Simulation summary

1. wurtzite LiI, biaxial ε∥ = +2.4%, (0001) plane: PBE volume 34.3 Å³ per atom [expt.: unstrained LiI (Fm-3m): volume = 27.00 Å³/atom (diffraction)]
2. zirconium titanium nickel silicide Zr2TiNiSi4 in Pm, biaxial ε∥ = -3%, (100) plane: MACE-MPA-0 (machine-learned potential) volume 15.0 Å³ per atom
3. intermetallic Mn2NiZn in P4/mmm, under uniaxial strain of +2% in the [100] direction: PBEsol volume 12.3 Å³ per atom
4. strontium zirconium tin oxide Sr2ZrSnO6 in Pmm2: MACE-MPA-0 (machine-learned potential) volume 14.3 Å³ per atom
5. Ti2Re2SSe7 in P3m1: r²SCAN+D3(BJ) volume 21.0 Å³ per atom
6. Cd4SSe2Te in P3m1, biaxial ε∥ = +0.75%, (0001) plane: r2SCAN volume 29.8 Å³ per atom
7. indium gallium phosphide In2GaP3 in P3m1: PBEsol volume 23.6 Å³ per atom
8. aluminum tantalum nitride Al3Ta3N8 in Pm, biaxial ε∥ = -0.75%, (001) plane: MACE-MPA-0 (machine-learned potential) volume 13.2 Å³ per atom
9. ZrSiO4 in P321: LDA volume 20.0 Å³ per atom [expt.: ZrSiO4 (I41/amd): volume = 10.93 Å³/atom (diffraction)]
10. In2AlAs3 in P3m1: PET-MAD-S 1.6 (machine-learned potential) volume 26.5 Å³ per atom
11. spinel FeCr2S4 in Fd-3m, biaxial ε∥ = -0.5%, (001) plane: PET-OMat-S (machine-learned potential) (remark: not the ground state) volume 17.6 Å³ per atom [expt.: unstrained FeCr2S4 (Fd-3m): volume = 17.85 Å³/atom (diffraction)]
12. CdSiNSb in P3m1: LDA volume 20.2 Å³ per atom
13. rock-salt SnSe in Fm-3m, biaxial ε∥ = -2%, (001) plane: PET-OMat-S (machine-learned potential) volume 26.8 Å³ per atom [expt.: unstrained SnSe (Fm-3m): volume = 27.27 Å³/atom (diffraction)]
14. TiTa2Ge2Si4 in C2: PBE volume 15.1 Å³ per atom
15. barium scandium niobium oxide Ba2ScNbO6 in P4/mmm, under uniaxial strain of +0.5% in the [110] direction: r2SCAN volume 14.1 Å³ per atom
16. indium gallium arsenide In3Ga2As5 in I-4m2: PBE volume 27.2 Å³ per atom
17. intermetallic Mo2Pt3Pd in Pmm2, biaxial ε∥ = +1%, (001) plane: EAM (force field) volume 15.6 Å³ per atom
18. Cd8SSe7 in Pm: MACE-MPA-0 (machine-learned potential) volume 29.8 Å³ per atom
19. Mg2PBr in P3m1: PBE volume 23.4 Å³ per atom
20. CsCrP2Te7 in C2, +2% uniaxial strain along [100]: PBE volume 40.4 Å³ per atom
21. Al4TeSeS2 in P3m1: SevenNet-l3i5+D3(BJ) (machine-learned potential) volume 24.8 Å³ per atom
22. barium calcium hafnium oxide BaCaHf2O6 in Pmm2, pressurized to 6 GPa: PBEsol volume 13.7 Å³ per atom
23. Ge2SiC in P-6m2: GFN1-xTB (tight binding) volume 25.2 Å³ per atom
24. indium gallium aluminum oxide InGaAl2O6 in R3: PBEsol volume 9.7 Å³ per atom